Calculations on GdVO4 (gadolinium orthovanadate) (space group P4/nbm) with HSE06 (remark: without LO-TO splitting) yield a highest zone-center phonon frequency of 850 cm⁻¹. Experimentally, GdVO4 (I41/a) has a highest zone-centre phonon of 830 cm⁻¹ (Raman).

Calculations on ordered GeS0.2Se0.8 (space group C2/m) with PET-MAD-S 1.6 (machine-learned potential) (remark: without LO-TO splitting) yield a highest zone-center phonon frequency of 186 cm⁻¹.

With GFN1-xTB (tight binding), we obtain for In5AlP4As2 (space group P3m1) (remark: without LO-TO splitting) a highest zone-center phonon frequency of 467 cm⁻¹.

With r2SCAN+D3(BJ), we obtain for SiSTe (space group R-3m) (biaxial ε∥ = -0.75%, (0001) plane) (remark: without LO-TO splitting) a highest zone-center phonon frequency of 441 cm⁻¹.

With r2SCAN, we obtain for Mg5TiAl2 (space group C222) (remark: without LO-TO splitting) a highest zone-center phonon frequency of 301 cm⁻¹.

With PET-MAD-S 1.6 (machine-learned potential), we obtain for Ga2AlAs3 (space group P-3m1) (remark: without LO-TO splitting) a highest zone-center phonon frequency of 232 cm⁻¹.

Calculations on ordered Sc0.375In0.375Ga0.25N (space group P2/m) (biaxial ε∥ = +1.2%, (010) plane) with PBEsol (remark: without LO-TO splitting) yield a highest zone-center phonon frequency of 613 cm⁻¹.

Calculations on L12 TiAl3 (space group Pm-3m) (+4.5% shear strain between [110] and [001]) with EAM (force field) (remark: without LO-TO splitting) yield a highest zone-center phonon frequency of 414 cm⁻¹.

Calculations on AuBO2 (space group Fmmm) with PBEsol (remark: without LO-TO splitting) yield a highest zone-center phonon frequency of 1192 cm⁻¹.

With r2SCAN+D3(BJ), we obtain for PCl2Br (space group P1) (using the AsCl2Br cell parameters) (remark: without LO-TO splitting) a highest zone-center phonon frequency of 463 cm⁻¹.

Calculations on InAl2PN2 (space group P3m1) with PBEsol (remark: without LO-TO splitting) yield a highest zone-center phonon frequency of 722 cm⁻¹.

Calculations on chalcopyrite AgTlSe2 (biaxial ε∥ = -1.5%, (100) plane) with r2SCAN (remark: without LO-TO splitting) yield a highest zone-center phonon frequency of 176 cm⁻¹.

With PBEsol, we obtain for ZnHg2SeTe2 (space group P3m1) (remark: without LO-TO splitting) a highest zone-center phonon frequency of 184 cm⁻¹.

Calculations on ZrRuBr6 (space group P31m) with r2SCAN+rVV10 (remark: without LO-TO splitting) yield a highest zone-center phonon frequency of 257 cm⁻¹.

Calculations on ZnIn2SiN4 (space group I-42m) (on the lattice of ZnIn2GeN4) with HSE06 (remark: without LO-TO splitting) yield a highest zone-center phonon frequency of 752 cm⁻¹.

Calculations on BaRaCaSeO6 (space group F-43m) with PBEsol (remark: without LO-TO splitting) yield a highest zone-center phonon frequency of 690 cm⁻¹.